First-principles data

At the DFT (r2SCAN) level, Be2Ni (space group I4/mmm) shows a mean atomic volume of 8.5 Å3/atom.
At the DD-r²SCANH level, TbHBr2 (space group P6_3/mmc) (remark: 4f levels left out) shows an offset of the lowest direct gap above the band gap computed with DD-r²SCANH of 0.11 eV.
At the DFT (r2SCAN) level, a (015)-oriented surface of ReW2Ti (space group Immm) shows a work function of 4.11 eV.
At the DD-RSH-CAM with spin-orbit coupling level, VCu2KSe4 (space group Ama2) shows a calculated energy gap of 2.16 eV.
According to DFT (r2SCAN), beta-AlCaF5 has an elastic shear modulus of 36 GPa and a modulus of elasticity in tension of 93 GPa.
According to G0W0 from PBEsol, InSn2S4 (space group Cmmm) (start: PBEsol) has a Fermi-level renormalisation factor Z from one-shot GW on PBEsol of 0.701, a Fermi-level band narrowing in one-shot GW starting from PBEsol of -15 % and an occupied bandwidth from G₀W₀ on top of PBEsol of 8.83 eV.
According to DFT (r2SCAN), TlTeI3 (space group P1) has a net magnetic moment μ of 0.00 Bohr magnetons per atom.
At the DFT (r2SCAN) level, a (010)-oriented surface of Ag2RuSc8 (space group C2/m) shows a work function of 3.54 eV.
At the anisotropic Eliashberg theory in r²SCAN level, GaNb5B2 (space group I4/mcm) shows a Tc (anisotropic Eliashberg, r2SCAN, any SOC correction included) of 0.0 K.
According to r²SCAN+rVV10, MnMg3Te4 (space group P-3m1) has a wavenumber of the strongest IR band of 182 cm⁻¹, an IIR of the most intense line of 1845 km/mol per formula unit, a total integrated infrared absorption intensity per unit volume of 16.90 km/mol per Å³, a fraction of the total IR intensity in the strongest line of 53 % and a maximum zone-center phonon frequency without the nonanalytic correction of 303 cm⁻¹.
At the DFT (r2SCAN) level, Al4Ru2Th3 (space group P-6) shows a bulk modulus B of 106 GPa.
According to G0W0 from r²SCAN, CrMo2B2 (space group P4/mbm) has a G0W0 electron lifetime at 2 eV of 5.5 fs, a G₀W₀ IMFP for 2 eV electrons of 1.3 nm, a G₀W₀ IMFP for 5 eV electrons of 1.0 nm, a G0W0 quasiparticle lifetime of holes 2 eV below the Fermi level of 7.3 fs and a hole IMFP at 2 eV (G0W0) of 1.8 nm.
At the DD-r²SCANH with spin-orbit coupling level, ordered ZnTe0.75S0.25 (space group P-43m) shows a calculated energy gap of 2.06 eV.
According to DFT (r2SCAN), MoTiN2 (space group Pmmn) has a net magnetic moment μ of 0.00 Bohr magnetons per atom.
At the DFT (r2SCAN) level, Al6Fe5Mn (space group C2/m) shows an elastic shear modulus of 83 GPa and a modulus of elasticity in tension of 200 GPa.
At the r²SCAN, with independent particles level, Cu3Au-type Ir3Zr shows a k (film, λ = 193 nm) of 2.53, an optical constant n of the film at a wavelength of 193 nm of 1.22 and a thickness needed to block 193 nm light to OD 3 of 44 nm.
According to Meep, on PBEsol, Cu3Au7 (space group P4/mmm) (gap: HSE06, wavelength: 205, period: 100, width: 30, height: 150) has a WGP extinction ratio at λ = 205 nm of 20.4 dB and a TM transmittance of the wire grid at 205 nm of 31 %.
At the hybrid DFT (HSE06) level, Al2BaSe2S2 (space group Cccm) shows a calculated minimum direct band gap of 4.33 eV.
According to DFT (r2SCAN), TaW (space group Cmmm) has a bulk modulus B of 256 GPa.
According to r²SCAN's bands fitted to HSE06's (with spin-orbit coupling), Ba2InSbO6 (space group Fm-3m) has an input bandgap (HSE06+SOC) of 2.62 eV.
According to DFT (r2SCAN), a (210)-oriented surface of L21 AlTiCo2 has a work function of 4.09 eV.
According to DFT (r2SCAN), Ni3Mg2P (space group R-3m) has an E_form of -0.48 eV/atom.
At the HSE06, with r²SCAN's spin-orbit correction level, BaPtB2O6 (space group R-3) shows a calculated band gap energy Eg of the photodiode material of 3.87 eV.
At the TASK level, MgCd2ZnTe4 (space group I-4) shows a calculated energy gap of 2.60 eV.
At the DFT (r2SCAN) level, CaZnSiO4·H2O (space group Cc) shows a calculated energy gap of 4.34 eV.
According to r²SCAN+rVV10, the (02-21) surface of Mg3In2S6 (space group R3) has a γ_surf of 0.71 J/m2.
At the DFT (r2SCAN) level, Cd3Ni2Ho2 (space group Cmmm) shows an E_form of -0.37 eV/atom.
At the DFT (r2SCAN) level, MnNi2Si (space group Fm-3m) shows a ρ_calc of 7.33 g/cm3, a decomposition energy (negative if stable) of 75 meV/atom, a crystal binding energy relative to isolated atoms of 4.74 eV/atom and a total DOS at the Fermi energy of 0.50 per eV per atom.
According to DFT (r2SCAN), MnCo2Ge (space group Fm-3m) has a ρ_calc of 8.87 g/cm3, a decomposition energy (negative if stable) of -44 meV/atom, a crystal binding energy relative to isolated atoms of 4.40 eV/atom and a total DOS at the Fermi energy of 0.31 per eV per atom.
According to DFT (r2SCAN), Zr2NbC3 (space group P-3m1) has an E_form of -0.90 eV/atom.
At the DFT (r2SCAN) level, thortveitite-type Sc2Si2O7 shows a lattice thermal conductivity along the a axis at room temperature from the Boltzmann transport equation with r2SCAN of 9.82 W/m-K, a b-axis κl at room temperature obtained by solving the BTE with the r²SCAN functional of 8.97 W/m-K, a r2SCAN BTE lattice thermal conductivity along c at room temperature of 9.84 W/m-K, a phonon MFP at 50% of cumulative κL at room temperature from the Boltzmann transport equation with r2SCAN of 36.7 nm, a lattice contribution to the thermal conductivity at room temperature (directional average, single isotope per element, r2SCAN + BTE) of 9.56 W/m-K and a four-phonon contribution to the total scattering rate of heat-carrying phonons at room temperature (BTE, r2SCAN) of 16.4 %. Experiment gives it a thermal conductivity of 9.3 W/(m K) (polycrystal, 295 K, steady-state thermoreflectance).
According to DFT (r2SCAN), Pd6S (space group P-31c) has a mean atomic volume of 15.3 Å3/atom.